SCAN predicts that calcite-type VBO3 has a largest spin moment on one atom of 1.897 μB. DFT-PBE gives Si2CN4 (space group Aea2) (+2% biaxial strain in the (001) plane, other dimensions held) an energy relative to the unstrained cell of 14.49 meV/atom and a mean in-plane stress, positive in tension of 8.534 GPa. PET-OMAD-S+D3(BJ) (machine-learned potential) gives Bi8Te9 (space group R-3m) (-1% biaxial strain in the (0001) plane) a volume of 31 Å³/atom. When unstrained Bi8Te9 (R-3m) is measured, the volume is 34.02 Å³/atom (diffraction). PET-MAD-S 1.6+D3(BJ) (machine-learned potential) gives rhombohedral Li5NCl2 (space group No. 166) (at 6 GPa) a lowest optical phonon at the zone centre (negative if imaginary) of 138.2 cm⁻¹. HSE06@PBE predicts that hexagonal Lu2O3 (+1.5% equibiaxial strain in (0001), other strain components zero) has a theoretical smallest direct gap of 5.609 eV. In the lab, unstrained Lu2O3 (cubic, Ia-3) shows a band gap of 5.8 eV. PET-OMat-S (machine-learned potential) predicts that wurtzite ZnS (space group P63mc) (remark: without LO-TO splitting) has a top optical phonon of 323 cm-1. In experiments on ZnS (F-43m), the highest zone-centre phonon is 278 cm⁻¹ (at 16 K, by Raman scattering). PBE+D3(BJ) gives trigonal ordered In0.5Al0.5N (space group No. 156) (at 6 GPa) (remark: without LO-TO splitting) a top optical phonon of 749 cm-1. DFT-PBEsol gives W3MoCrN5 (space group P3m1) (-1% uniaxial strain along [0001]) (remark: doubtful) a net moment of 0.1 μB/atom.